Computed values

Q: What does MACE-MPA-0 (machine-learned potential) give for Pd9PtFeMn [P3m1]?
A: The bulk modulus is 161 GPa.

Q: What does PBE give for RbI (rubidium iodide) [Pm-3m] (at the lattice parameters of CsI)?
A: The bulk modulus is 6 GPa.
As measured, unstrained RbI (rock salt, Fm-3m) has a bulk modulus of 10.77 GPa (single crystal, 300 K, adiabatic, ultrasonic pulse).

Q: What does MACE-MPA-0 (machine-learned potential) give for CuPtCo [P3m1] (remark: not the ground state)?
A: The bulk modulus is 184 GPa.

Q: What does SevenNet-0 (machine-learned potential) give for PbSnZr2O6 [P4/mmm]?
A: The bulk modulus is 161 GPa.

Task: estimate the SevenNet-0 (machine-learned potential) result for Sn4Pd4Co3 [P3m1].
Answer: bulk modulus 129 GPa

Task: estimate the EAM (force field) result for Fe2CoPd [R3m].
Answer: bulk modulus 147 GPa

Task: estimate the PET-OMat-S (machine-learned potential) result for NiCoRu2Si8 [P2/m].
Answer: bulk modulus 157 GPa

Q: What does r2SCAN+D3(BJ) give for LiPSe2 [Cc]?
A: The bulk modulus is 26 GPa.

Task: estimate the PBEsol result for AlNiCuAg [F-43m].
Answer: bulk modulus 154 GPa

Task: estimate the PBEsol result for ZnHgCdTe3 [P3m1].
Answer: bulk modulus 44 GPa

Task: estimate the SevenNet-l3i5+D3(BJ) (machine-learned potential) result for ZnPb2I6 [P3m1].
Answer: bulk modulus 16 GPa

Q: What does MACE-MPA-0+D3(BJ) (machine-learned potential) give for Zn2CdMgSe4 [Pm]?
A: The bulk modulus is 54 GPa.

Q: What does PBE give for BP (boron phosphide) [R-3m]?
A: The bulk modulus is 159 GPa.
In the lab, BP (zinc blende, F-43m) shows a bulk modulus of 174 GPa (powder, 300 K, XRD in diamond anvil cell).

Task: estimate the PET-OMat-S (machine-learned potential) result for CdTe (cadmium telluride) [Fm-3m] (at the lattice parameters of MnTe).
Answer: bulk modulus 112 GPa
Measurements on CdTe (zincblende, F-43m) find a bulk modulus of 42 GPa (powder, high-pressure XRD).

Q: What does GFN1-xTB (tight binding) give for Al2Ga2InP5 [Cm]?
A: The bulk modulus is 71 GPa.

Q: What does PBEsol give for AuCu3-type Sn3Y [Pm-3m]?
A: The bulk modulus is 66 GPa.

Task: estimate the PBEsol result for Cs2HgTe2 [Pbam].
Answer: bulk modulus 11 GPa

Task: estimate the PET-OMat-S (machine-learned potential) result for ferroelectric LiNbO3 [R3c].
Answer: bulk modulus 105 GPa
As measured, it has a bulk modulus of 115.4 GPa (single crystal, 298 K, constant E, Reuss value from measured single-crystal elastic constants).

Task: estimate the SevenNet-0 (machine-learned potential) result for Sc2YN3 [P-3m1].
Answer: bulk modulus 190 GPa

Q: What does PET-OMAD-S+D3(BJ) (machine-learned potential) give for wurtzite aluminum antimonide?
A: The bulk modulus is 55 GPa.
Experiment gives AlSb (F-43m) a bulk modulus of 59.2 GPa.

Task: estimate the PET-OMat-S+D3(BJ) (machine-learned potential) result for metacinnabar (mercuric sulfide).
Answer: bulk modulus 56 GPa
In experiments on HgS (cinnabar, P3121), the bulk modulus is 19.4 GPa (diamond-anvil powder XRD).

Q: What does SevenNet-0 (machine-learned potential) give for Hf2PbBaO6 [P4/mmm]?
A: The bulk modulus is 165 GPa.

Q: What does PET-OMAD-S (machine-learned potential) give for AlB2 (aluminum diboride) [P6/mmm]?
A: The bulk modulus is 185 GPa.
As measured, AlB2 (P6/mmm) has a bulk modulus of 170 GPa.

Task: estimate the MACE-MPA-0 (machine-learned potential) result for Ta3Ir3Ge2Si [P-6].
Answer: bulk modulus 243 GPa

Task: estimate the r2SCAN result for niobium tin carbide MAX phase.
Answer: bulk modulus 171 GPa
In experiments on it, the bulk modulus is 180 GPa (211 MAX phase, hexagonal, powder, 300 K, high-pressure synchrotron XRD in DAC).

Task: estimate the r2SCAN result for zinc-blende aluminium phosphide.
Answer: bulk modulus 91 GPa
Experiment gives it a bulk modulus of 95 GPa.

Q: What does GFN1-xTB (tight binding) give for AlGa2PAs2 [Pm]?
A: The bulk modulus is 57 GPa.

Task: estimate the MACE-MPA-0 (machine-learned potential) result for WSO6 [P4/mmm].
Answer: bulk modulus 195 GPa

Task: estimate the LDA result for Pd (palladium).
Answer: bulk modulus 232 GPa
As measured, it has a bulk modulus of 189 GPa (fcc, 293 K, adiabatic).

Q: What does LDA give for L12 LaTl3 [Pm-3m]?
A: The bulk modulus is 59 GPa.

Q: What does PET-OMat-S (machine-learned potential) give for Sn2CuAu [P3m1]?
A: The bulk modulus is 72 GPa.

Q: What does PBEsol give for ZnMgO2 [Pmc21] (at the lattice parameters of CdZnO2)?
A: The bulk modulus is 63 GPa.